Q: What does LAK give for Sn$_{2}$HfS$_{2}$Se$_{4}$ (P3m1, no. 156)?
A: The theoretical direct band gap is 1.522 eV.

Task: estimate the PBEsol result for CoLu (Pm$\bar{3}$m, no. 221).
Answer: formation energy -0.22 eV/atom

Task: estimate the r2SCAN result for BiLaKCsS$_{4}$ (P2/m, no. 10).
Answer: formation energy -1.53 eV/atom

Task: estimate the PBEsol result for scheelite-type WBaO$_{4}$ (I4$_{1}$/a, no. 88) (+6.75% shear strain between [001] and [110]) (remark: doubtful).
Answer: m$_{h}$* (harmonic average over directions) 2.846 m_0

Task: estimate the r2SCAN result for Al$_{5}$Mo (P321, no. 150).
Answer: formation energy -0.27 eV/atom

Task: estimate the PBEsol result for TlLaIn2Cl6 (R3).
Answer: Voigt–Reuss–Hill shear modulus 2.86 GPa, VRH Young's modulus 8.02 GPa, single-crystal elastic constant C11 25.14 GPa, single-crystal elastic constant C12 20.84 GPa and single-crystal elastic constant C13 12.10 GPa

Q: What does BEEF-vdW give for Zr3TiSe8 (Cmmm)?
A: The mean atomic volume is 26.4 Å³ per atom.

Task: estimate the PBEsol result for Be$_{4}$CsP$_{3}$ (P4/mmm, no. 123).
Answer: conduction-band effective mass 0.35 m_0

Q: What does r2SCAN+D3(BJ) give for C$_{12}$H$_{4}$F$_{4}$Cl$_{2}$O$_{2}$ (P$\bar{1}$, no. 2) (remark: doubtful)?
A: The conduction-band effective mass is 2.56 m_0.

Q: What does rev-vdW-DF2 give for ZrOTe (P6$_{3}$mc, no. 186)?
A: The electronic density of states near the Fermi level (within about 0.2 eV) is 0.299 states/eV per atom.

Q: What does r2SCAN give for TiMo (Pmmn)?
A: The bulk elastic modulus is 175 GPa.

Q: What does GFN1-xTB (tight binding) give for ordered Si$_{0.125}$Ge$_{0.875}$ (P$\bar{4}$m2, no. 115) (at 4.5 GPa)?
A: The mean atomic volume is 22.8 Å³ per atom.

Q: What does PBEsol give for Ti2WAl2 (P4/mbm)?
A: The frequency of the lowest Γ-point optical mode (negative values denote imaginary frequencies) is 70.78 cm⁻¹.

Q: What does PET-OMat-S (machine-learned potential) give for NiPt$_{3}$MoSi$_{7}$ (Pmm2, no. 25)?
A: The frequency of the lowest Γ-point optical mode (negative values denote imaginary frequencies) is 48.06 cm⁻¹.

Task: estimate the AM05+SOC result for ordered Sn$_{0.375}$Ge$_{0.25}$Si$_{0.375}$ (P3m1, no. 156).
Answer: electronic density of states near the Fermi level (within about 0.2 eV) 0.177 states/eV per atom

Task: estimate the r2SCAN+D3(BJ) result for ordered Ga$_{0.2}$Al$_{0.8}$Sb$_{0.4}$As$_{0.6}$ (I$\bar{4}$m2, no. 119).
Answer: mean atomic volume 24.9 Å³ per atom

Task: estimate the PBEsol result for RePdO4 (P21/c).
Answer: formation energy -1.11 eV/atom

Task: estimate the r2SCAN result for CdZn$_{2}$Hg$_{3}$S$_{3}$Se$_{3}$ (Cm, no. 8).
Answer: conduction-band effective mass 0.06 m_0

Task: estimate the MS2 result for IrSc$_{2}$Mg (P4/mmm, no. 123) (+1% biaxial strain in the (110) plane).
Answer: theoretical electronic band gap 0.00 eV

Task: estimate the LDA result for ordered LiSn$_{0.5}$Ge$_{0.5}$S$_{2}$ (Cm, no. 8).
Answer: theoretical electronic band gap 1.71 eV

Q: What does HSEsol give for a 2D sheet of InSiTe$_{3}$ (+1.5% biaxial strain in its plane)?
A: The CBM depth below vacuum is 4.44 eV.

Task: estimate the r2SCAN result for NiZrGe$_{2}$ (P4/nmm, no. 129).
Answer: ρ 7.588 g/cm^3, average nearest-neighbor distance 2.560 Å, a 3.797 Å, c-axis lattice parameter 8.963 Å and ⟨d⟩ from the Ni site to its 8 NNs 2.524 Å

Task: estimate the PBEsol result for BaVO3 (Pm-3m) (remark: doubtful).
Answer: net spin moment 0.06 μB per atom

Q: What does HSE06 give for W$_{2}$Zr (P6$_{3}$/mmc, no. 194)?
A: The mean atomic volume is 18.4 Å³ per atom.
When W2Zr (Fd-3m) is measured, the volume is 18.40 Å³/atom (diffraction).